Calculated properties

| compound | symmetry | system | method | remark | result | expt. |
|---|---|---|---|---|---|---|
| 6H-SiC | P63mc | +5.4% shear strain between [11-20] and [1-100] | HSE06 hybrid DFT | - | calculated smallest direct gap 3.959 eV; hole mass (harmonic mean over directions) 0.604 m_e; energy relative to the unstrained cell 19.26 meV/atom; shear stress 11.12 GPa | unstrained SiC (6H, P63mc): hole mass 1 m_e; unstrained SiC (cubic, F-43m): smallest direct gap 6.0 eV (300 K) |
| AgNaS | Cmme | - | DFT (PBEsol) | without LO-TO splitting | top optical phonon 335 cm⁻¹ | - |
| Cs2F6KTi | Fm-3m | under biaxial strain of -2.25% in the (111) plane, other dimensions fixed | r2SCAN meta-GGA | - | mean distance to the nearest neighbour 2.262 Å; shortest distance from Ti to its first shell of neighbours 1.973 Å; longest distance from Ti to its first shell of neighbours 1.973 Å | - |
| 1T-PtS2 | P-3m1 | +2% biaxial strain in the (10-10) plane | DFT-LDA | - | energy relative to the unstrained cell 5.828 meV/atom; mean in-plane stress, positive in tension 2.723 GPa | - |
| LaPRh | I41md | - | r2SCAN meta-GGA | - | energy of formation -1.4 eV per atom | - |
| C24H56BiI9N4 | P-1 | - | HSE06 hybrid DFT | doubtful: the cell may not be fully relaxed | hole mass (harmonic mean over directions) 3.073 m_e | - |
| Si2Ti2V | P4/mbm | - | SCAN+rVV10 | - | density of states within about 0.2 eV of the Fermi level 0.500 states/eV per atom | - |
| HfMoSe8Sn2 | C2/m | ε_biax = -1.5% in the (010) plane | r2SCAN+rVV10 | - | calculated band gap 0.0 eV | - |
| LaPd5 | F-43m | - | r2SCAN+SOC | - | density of states within about 0.2 eV of the Fermi level 0.819 states/eV per atom | - |
| Zn3InAlSe6 | R3 | - | MVS | - | hole mass (harmonic mean over directions) 0.629 m_e | - |
| Ag3HfS4Tl | P-43m | - | BLYP | - | bulk modulus 26 GPa | - |
| Co5NiRu4 | P-6m2 | - | MACE-MPA-0 (machine-learned potential) | - | shear modulus (Hill average) 117.5 GPa; Young's modulus (Hill average) 298.7 GPa; elastic constant C11 406.0 GPa; elastic constant C12 148.7 GPa; elastic constant C13 114.6 GPa; elastic constant C33 394.3 GPa | - |
| AsSe2 | C2/m | at a pressure of 4 GPa | ωB97X | - | calculated smallest direct gap 5.267 eV | - |
| Pb3Se2Te | P2/m | - | PET-OMAD-S (machine-learned potential) | - | volume 30 Å³ per atom | - |
| C4OS5 | Pc | at a pressure of 8 GPa | PET-MAD-S 1.6+D3(BJ) (machine-learned potential) | - | volume 14 Å³ per atom | C4OS5 (Pc) at ambient pressure: volume 18.66 Å³/atom (294 K, diffraction) |
| CaCu4P2 | Cmmm | - | r2SCAN meta-GGA | - | reflectance at 589 nm 50.24 %; refractive index at 589 nm 2.564; extinction coefficient at 589 nm 2.812; refractive index at 193 nm 1.693; extinction coefficient at 193 nm 1.758 | - |
| Au4V | C2/m | sheared by +3.6% between the [010] and [100] axes | AM05 | - | density of states within about 0.4 eV of the Fermi level 0.795 states/eV per atom; largest spin moment on one atom 2.015 μB | unstrained Au4V (I4/m): ordered moment 1 μB (for V, pulsed-field magnetization) |
| GeIn2MgN4 | Pmm2 | constrained to the MgIn2SnN4 lattice | LAK | - | calculated band gap 0.0 eV | - |
| CaGaPd | P21/c | - | N12 | - | density of states within about 0.4 eV of the Fermi level 0.431 states/eV per atom | - |
| Cu2STe | R3m | - | r2SCAN meta-GGA | - | volume 21 Å³ per atom | - |
| Au4Ca3Sc | P4/mmm | ε_biax = -4.5% in the (001) plane | r2SCAN meta-GGA | - | strain normal to the (001) plane 5.065 % | - |
| IrNiSr2 | R3m | - | revTPSS | doubtful: it includes the strain energy of another functional's geometry | energy of formation -0.1 eV per atom | - |
| S3Sr2 | P-1 | - | r2SCAN meta-GGA | - | energy of formation -1.8 eV per atom | - |
| AgO5PZr | C2/c | - | TM | doubtful: it includes the strain energy of another functional's geometry | energy of formation -2.3 eV per atom | - |